Simulation summary

[HISS] Y2VO5 (C2/c, No. 15), In-on-vanadium substitution (In_{V}), substitution level 1/4: calculated widest gap near the Fermi level = 3.457 eV, calculated gap between filled and empty levels = 3.457 eV, net spin moment of the cell = 2 μB, largest spin moment on one atom = 0.783 μB
[HSE06] TlGaO2 (Ima2, No. 46), neutral interstitial Ga (Ga_{i}), 32-site supercell: calculated widest gap near the Fermi level = 1.058 eV, calculated gap between filled and empty levels = 0.000 eV
[r²SCAN0] LuVO4 (C2/c, No. 15), Ga-on-vanadium substitution (Ga_{V}), substitution level 1/4 (remark: doubtful): calculated widest gap near the Fermi level = 3.152 eV; vs experiment: undoped LuVO4 (I41/amd): band gap 3.8 eV (single crystal)
[r²SCAN+D3(BJ)-ATM] SrAl4O7 (C2/c), Se substituting for Al (site 1 of 2), 1 in 8 (remark: doubtful): calculated widest gap near the Fermi level = 1.108 eV; vs experiment: SrAl4O7 (C2/c): optical gap 5.11 eV (powder, doped with 15% Dy3+, combustion synthesis, UV absorption)
[sX-LDA] AlB2N3 (P6_3mc, No. 186): calculated widest gap near the Fermi level = 4.965 eV, calculated gap between filled and empty levels = 4.965 eV
[evGW@r²SCAN] MoO3-II, Zn-on-Mo substitution (Zn_{Mo}), 25% Zn-doped (remark: doubtful): calculated widest gap near the Fermi level = 1.566 eV; vs experiment: undoped MoO3 (Pnma): band gap 2.8 eV (powder, diffuse reflectance)
[r2SCAN] La2ScFeO6 (P-1, No. 2), neutral interstitial O (O_{i}), 30-site supercell (remark: not the ground state; doubtful): calculated widest gap near the Fermi level = 1.287 eV
[LDA] Ga2Al3P3Sb2 (Cm, No. 8), Mg-on-Ga substitution (Mg_{Ga}) (site 1 of 2), substitution level 1/6: calculated widest gap near the Fermi level = 0.662 eV, calculated gap between filled and empty levels = 0.000 eV
[HSEsol] ZrGeO4 (I4_1/amd, No. 141), S-on-O substitution (S_{O}), substitution level 1/24: calculated widest gap near the Fermi level = 4.953 eV, calculated gap between filled and empty levels = 4.953 eV
[r²SCAN+D3(BJ)] Mo2SSe3 (P3m1, No. 156), neutral antisite Se on the S sublattice (Se_{S}), 24-site supercell: calculated widest gap near the Fermi level = 0.904 eV, calculated gap between filled and empty levels = 0.904 eV
[mBEEF] zircon-type ZrSiO4, Pd-on-Si substitution (Pd_{Si}), substitution level 1/6: calculated widest gap near the Fermi level = 2.575 eV, calculated gap between filled and empty levels = 1.075 eV; vs experiment: undoped ZrSiO4 (body-centred tetragonal, I41/amd): band gap 6.5 eV (approximate)
[PBEsol] Mg2Zn3Te5 (I-4m2), neutral Zn-on-Mg antisite, 30-atom cell: calculated widest gap near the Fermi level = 1.389 eV, calculated gap between filled and empty levels = 1.389 eV
[LDA] YGe2NbO8 (I-4m2), Bi substituting for Ge (site 1 of 2), 1 in 6 (remark: doubtful): calculated widest gap near the Fermi level = 1.127 eV
[HSE06] Cs2CaMnF6 (Fm-3m, No. 225): calculated widest gap near the Fermi level = 5.949 eV, calculated gap between filled and empty levels = 5.949 eV, largest spin moment on one atom = 4.502 μB
[vdW-DF3-opt2] In3Al3As4Sb2 (P2, No. 3): calculated widest gap near the Fermi level = 0.330 eV, calculated gap between filled and empty levels = 0.330 eV
[HISS] scheelite-type BaWO4 (I41/a): calculated widest gap near the Fermi level = 7.119 eV, calculated gap between filled and empty levels = 7.119 eV